Computed values

1. Y2Ni2CGe2 (C2/m), at 16 GPa: GGA-PBEsol volume 14.2 Å3/atom
2. tetragonal MnFe5Al4 (P4/mmm, No. 123): GGA-PBEsol (remark: doubtful) volume 11.3 Å3/atom
3. tetragonal TiCu2Ga5 (I4/mmm, No. 139), +1% equibiaxial strain in (001): r²SCAN volume 14.5 Å3/atom
4. tetragonal Mn4Pd5 (I4/mmm, No. 139): r²SCAN (remark: not the ground state) volume 15.0 Å3/atom
5. tetragonal Cu8Ge (I4/mmm, No. 139), -0.5% equibiaxial strain in (001): PET-MAD-S 1.6 (machine-learned potential) volume 11.8 Å3/atom
6. hexagonal ZrNbGaC (P-6m2, No. 187), 33% unlike-species pairs, P-6m2 ordering: PET-OMat-S (machine-learned potential) volume 15.8 Å3/atom
7. rhombohedral hexalithium uranate (R-3m, No. 166), uniaxial strain ∥ [1-100]: +1%: GGA-PBEsol volume 11.4 Å3/atom [experiment: unstrained Li6UO6 (R-3m): volume = 11.35 Å³/atom (diffraction)]
8. RhLiZnGa (Pm), +0.75% uniaxial strain along [001]: GGA-PBEsol volume 13.7 Å3/atom
9. orthorhombic LuScMn4C4 (F222, No. 22), +3.6% equibiaxial strain in (001): PET-MAD-S 1.6 (machine-learned potential) volume 11.2 Å3/atom
10. Sr4Rh3P (Pmm2): r²SCAN volume 27.0 Å3/atom
11. TaNb2MoS8 (P-6m2), +3% uniaxial strain along [1-100]: r2SCAN+D3(BJ) volume 19.4 Å3/atom
12. triclinic niobium pentoxide (P-1, No. 2), under an applied pressure of 12 GPa: rev-vdW-DF2 volume 10.6 Å3/atom [experiment: Nb2O5 (C2/c) at ambient pressure: volume = 11.91 Å³/atom (diffraction)]
13. BaCaRu2O6 (Pmn21), at 5 GPa: GGA-PBEsol volume 11.6 Å3/atom
14. orthorhombic CoNi4Ag3 (Cmmm, No. 65): LDA volume 12.3 Å3/atom
15. orthorhombic Na2FeC5N6H4O3 (Pnnm, No. 58): GGA-PBEsol volume 13.5 Å3/atom [experiment: volume = 13.72 Å³/atom (293 K, diffraction)]
16. rhombohedral Al3MoC4 (R-3m, No. 166): PET-MAD-S 1.6 (machine-learned potential) volume 9.7 Å3/atom